DFT results

We ran DFT-PBE on RhLu [Pm3̄m] and found that its ρ_calc is 12.15 g/cc, its ΔE vs. competing phases is -138 meV/atom, its cohesive energy of the solid is 5.88 eV/atom and its electronic density of states at the Fermi level N(E_F) is 0.39 per eV per atom.
We ran hybrid DFT (HSE06) on W₂Li₂O₇ [I4/mmm] and found that its calculated minimum direct energy gap is 2.86 eV. Measurements on W2Li2O7 (P-1) find an optical gap of 4.03 eV (powder, absorption onset in UV-Vis diffuse reflectance).
We ran hybrid DFT (HSE06) on Al₂CO [R3̄m] and found that its magnetic moment is 0.00 μB/atom.
When CuKrI [P4/nmm] is calculated with r2SCAN+rVV10, the ρ_calc is 4.70 g/cc, the ΔE vs. competing phases is 27 meV/atom and the cohesive energy of the solid is 2.01 eV/atom.
We ran hybrid DFT (HSE06) on MgYLaBaPo₅ [Cmc2₁] and found that its calculated minimum direct energy gap is 1.24 eV.
We ran RPBE on KVO₃·H₂O [Pna2₁] (compare: mixture) and found that its RPBE equilibrium volume is 14.60 Å3/atom and its ΔE_f (RPBE) is -1.743 eV/atom.
We ran our DFT code (PBEsol) on Si: silicon with 1 Na added and 3 Si removed, in charge state −1, structure b5a6af and found that its relative energy (starting structure = 0) is -2.34 eV.
We ran DFT (r2SCAN) on In3Zr4N3 [P-6m2] (no spin) and found that its average volume per atom is 16.9 Å3/atom.
We ran r2SCAN+rVV10 on cubic antiperovskite Li₃OI and found that its magnetic moment is 0.00 μB/atom.
When Ce center in the {Lu₉Y₃}[Sc₈](Al₁₂)O₄₈ lattice is calculated with ΔSCF with PBEsol, the luminescence photon energy ħω_em is 2.562 eV.
When ReBi₃O₈ [I2₁3] is calculated with DFT (r2SCAN), the magnetic moment is 0.00 μB/atom.
When Cu: the Cu(111) surface with 1 F and 2 S added, structure 42935e is calculated with DFT (r2SCAN), the relative energy (starting structure = 0) is -0.32 eV.
When CuHfSi [Pnma] is calculated with DFT (r2SCAN), the average volume per atom is 15.0 Å3/atom.
When alpha-ZrNBr is calculated with r2SCAN+rVV10, the average volume per atom is 21.5 Å3/atom. Measurements on it find a volume of 21.37 Å³/atom (diffraction).
We ran VASP (PBEsol with hybrid band edges) on GaAs:Zn ([Zn] = 10^17 cm⁻³, growth temperature 1000 °C, anion share 0.3) and found that its log₁₀ of the valence-band hole concentration in cm⁻³ is 17.01, its log10 of the compensating charge density in cm⁻³ is 14.37, its log₁₀ solid solubility (cm⁻³) is 20.00 and its supersaturation (μ − μ_sat) is -1.40 eV.
When threefold vacancy beside Ti and Sc in HfO2 at Δμ(O) = −1.6 eV is calculated with VASP (HSE06 single points, Freysoldt), the first-electron thermal trap depth below the CBM is 2.17 eV, the effective correlation energy U is 0.639 eV and the E_B is 1.44 eV.
When HgTlCl₃ [Pnma] is calculated with hybrid DFT (HSE06), the calculated minimum direct energy gap is 3.45 eV. When it is measured, the band gap is 2.74 eV (single crystal, 292 K, optical absorption edge).
We ran B3LYP-D3(BJ) on Me2HSiNMe2 at 120 °C and found that its energy change for the reaction on oxide is -0.77 eV.
We ran r2SCAN+rVV10 on K2AgYBr6 [P21/c] and found that its calculated minimum direct energy gap is 3.85 eV.
We ran DFT (r2SCAN) on Bi₂InMnHf₂ [P4/mmm] (remark: the magnetic order is undecided) and found that its magnetic moment is 0.00 μB/atom.
When BeCaF₄ [I4₁/amd] is calculated with r2SCAN+rVV10, the formation energy from the elements is -3.94 eV/atom.
When LaSrSbTe [P4/mmm] is calculated with r2SCAN+rVV10, the ρ_calc is 5.53 g/cc, the ΔE vs. competing phases is 47 meV/atom and the cohesive energy of the solid is 4.60 eV/atom.
We ran optB86b-vdW on CsAs4O6F [P6/mmm] and found that its ρ_calc is 4.01 g/cc and its ΔE vs. competing phases is 51 meV/atom.
When Yb₃SiO [Pnma] is calculated with r2SCAN+rVV10, the ρ_calc is 9.49 g/cc, the ΔE vs. competing phases is -15 meV/atom, the cohesive energy of the solid is 4.57 eV/atom and the electronic density of states at the Fermi level N(E_F) is 0.39 per eV per atom.
We ran r2SCAN+rVV10 on a (111)-oriented MgScLa₂Sb₂ surface [P4̄m2] (remark: perhaps lowered by a distortion) and found that its surface energy γ is 0.84 J/m2.
When V₆PbS₈ [P1] is calculated with DFT (r2SCAN), the magnetic moment is 0.00 μB/atom.
We ran DFT (r2SCAN) on Ce₂PbN₂ [I4/mmm] and found that its magnetic moment is 0.00 μB/atom.
We ran DFT (r2SCAN) on Mg3As2 [P-4m2] and found that its average volume per atom is 23.9 Å3/atom. In experiments on Mg3As2 (Pn-3m), the volume is 22.70 Å³/atom (diffraction).
When the (100) surface of LaMgNi4 [F-43m] (no spin) is calculated with DFT-PBE, the surface energy γ is 1.32 J/m2.
When Sr3AlO4F [I4/mcm] is calculated with DFT (r2SCAN), the average volume per atom is 14.1 Å3/atom.
We ran VASP (rev-vdW-DF2) on SiO₂ of zeolite framework type ATO at a temperature of 322 K and a pressure of 1.6 bar (20% Xe in Kr, desorption at 0.02 bar) and found that its cyclic working capacity is 0.491 mmol/g.
We ran r2SCAN+rVV10 on Nb₄Ba₂O₇ [I4/mmm] and found that its magnetic moment is 0.00 μB/atom.